Calculated properties

1. TlCaI3 (Cmcm): HSE06 calculated smallest direct band-gap energy Eg,dir 4.23 eV
2. cubic perovskite RbPaO3: r2SCAN calculated smallest direct band-gap energy Eg,dir 3.58 eV
3. K4Ca2As2Te (I4/mmm): HSE06 calculated smallest direct band-gap energy Eg,dir 2.27 eV
4. strontium magnesium tungstate (C2/m): r2SCAN calculated smallest direct band-gap energy Eg,dir 3.46 eV; vs expt.: Sr2MgWO6 (I4/m): band gap = 3.6 eV (powder, diffuse reflectance)
5. lithium orthovanadate (P63mc): r2SCAN calculated smallest direct band-gap energy Eg,dir 4.51 eV; vs expt.: Li3VO4 (Pmn21): optical gap = 3.87 eV (single crystal, UV-visible transmission edge)
6. TlAlSe2 (I-4m2): HSEsol calculated smallest direct band-gap energy Eg,dir 2.31 eV, mass density 6.38 g cm⁻³, energy above the convex hull of competing phases 58 meV atom⁻¹
7. ordered MgCr2Se0.5S3.5 (R3m): r2SCAN calculated smallest direct band-gap energy Eg,dir 1.62 eV
8. Rb2(OH)2·H2O (Cm): HSE06 calculated smallest direct band-gap energy Eg,dir 5.18 eV
9. BaSrCdP2 (Cmc21): HSEsol calculated smallest direct band-gap energy Eg,dir 1.56 eV, mass density 4.79 g cm⁻³, energy above the convex hull of competing phases -25 meV atom⁻¹
10. Cs2LiYBi2 (Ibam): HSE06 calculated smallest direct band-gap energy Eg,dir 1.47 eV
11. MgAlPSe (Pmn21): r2SCANh calculated smallest direct band-gap energy Eg,dir 3.12 eV
12. TiCl2 (P-3m1): r2SCAN+U calculated smallest direct band-gap energy Eg,dir 2.30 eV
13. TmPO4 (I41/amd): HSE06 (remark: 4f levels left out) calculated smallest direct band-gap energy Eg,dir 8.39 eV
14. LuYO2I2 (Pmma): HSE06+D3 calculated smallest direct band-gap energy Eg,dir 4.44 eV, mass density 6.90 g cm⁻³
15. NbIBr3 (Immm): HSE06 calculated smallest direct band-gap energy Eg,dir 1.71 eV
16. LaYSi2O7 (C2): r2SCAN calculated smallest direct band-gap energy Eg,dir 5.35 eV